B2 Cs1 Nb1 O6 (Pmn2_1) | MS2 | a 7.571 Å | unit-cell parameter b 4.009 Å | length of lattice vector c 9.763 Å [measured: a = 7.527, b = 3.988, c = 9.717 Å (diffraction, on the paper's own axes)]
scheelite calcium wolframate | PBE0 (remark: the highest of several in any direction) | longitudinal-optical (LO) phonon frequency at the Brillouin zone center 922 cm⁻¹
1T-zirconium(IV) selenide | HSE06+D3 (remark: the highest of several in any direction) | longitudinal-optical (LO) phonon frequency at the Brillouin zone center 282 cm⁻¹
chromium monosilicide (CrSi) (P2_13) | MS2 | net spin moment 0.6 μ_B/atom
A15 trimolybdenum silicide | r2SCAN+rVV10 | cell volume per atom 14 Å³ per atom [measured: volume 14.58 Å³/atom (diffraction)]
thallium arsenic selenide (Tl3AsSe3) (R3m) | r2SCAN+rVV10 | E_form -0.4 eV per atom
alpha-TiPd | r2SCAN+D4 | cell volume per atom 15 Å³ per atom [measured: TiPd (Pm-3m): volume 16.08 Å³/atom (diffraction)]
wurtzite beryllium monoxide (P6_3mc) | GGA-PBEsol | second-order elastic constant C33 475 GPa | second-order elastic constant C44 138 GPa | second-order elastic constant C66 156 GPa [measured: C33 492 GPa (bromellite), C44 147.7 GPa (wurtzite, 298 K, ultrasonic), C66 167 GPa (hexagonal)]
A-type dicerium trioxide | GGA-PBEsol | a 3.789 Å | length of lattice vector c 5.946 Å [measured: a = 3.9, c = 6.05 Å (D5_2 type)]
dilithium metasilicate (Li2SiO3) (Cmc2_1) | GGA-PBE | E_form -2.5 eV per atom [measured: formation enthalpy -1648.1 kJ/mol (298 K)]
vanadium oxymonochloride (VOCl) (Pmmn) | r²SCAN | E_form -2.2 eV per atom [measured: formation enthalpy -138.4 kcal/mol (298 K)]
AlB2-type scandium diboride | BEEF-vdW | E_form -0.8 eV per atom [measured: formation enthalpy -307 kJ/mol (298 K, solute-solvent drop calorimetry)]